A neutral Nb-site vacancy (site 2 of 2) in triclinic Ta10Nb3 in #2 (supercell of 26 atoms) was studied in DFT-PBEsol, where its N(E) within ~0.4 eV of EF equals 1.282 states/eV per atom.
Within HSEsol, a (10-10) film of Hf6ZnSn2 (ca. 13 Å thick, in the ordered crystal's own setting) is found to have a WF of 4.1 eV.
A (10-10) slab of hexagonal Y3IrPd2Al3 in #189 (t_film = 18.1 Å) was studied in DFT-HSE06, where its computed Eg equals 0.0 eV.
Within DFT-r2SCAN, a (001) slab of orthorhombic MnBiSe2Br in #62 (t_film = 12.7 Å) (remark: not the ground state) is found to have a maximum site-projected spin moment of 4.539 μB.
Within DFT-PBEsol, the (110) surface of GdPd2In in Fm-3m (9.5 Å film) is found to have a WF of 3.4 eV.
tetragonal Li3PO4 in #121 was studied in DFT (LDA), where its volume equals 9 A^3/atom. As measured, Li3PO4 (Pnma) has a volume of 9.89 Å³/atom (diffraction).
The (010) surface of AgCoF4 in Cmmm (14.5 Å film) was studied in r2SCAN+rVV10 (remark: not the ground state), where its ionization potential equals 7.5 eV.
Within r2SCAN+SOC, a neutral Ru interstitial in LaRuIn5 in P4/mmm (28-atom cell) is found to have a N(E) within ~0.4 eV of EF of 0.457 states/eV per atom.
Within DFT-PBEsol, a (11-20) slab of rhombohedral MgSn4Te5 in #166 (t_film = 6.6 Å) is found to have a computed Eg of 0.0 eV.
A Se substitutional on Te in rhombohedral La2BiTe in #166 (substitution level 1/7) was studied in HISS, where its N(E) within ~0.4 eV of EF equals 0.364 states/eV per atom.
Within HSE06+D3, a sheet of rhombohedral NbS2H in #160 (3 ML) is found to have a computed Eg of 2.6 eV.
triclinic La26As13Te11Br2 in #1 (distant dopant pair) was studied in DFT (LDA), where its N(E) within ~0.4 eV of EF equals 0.487 states/eV per atom.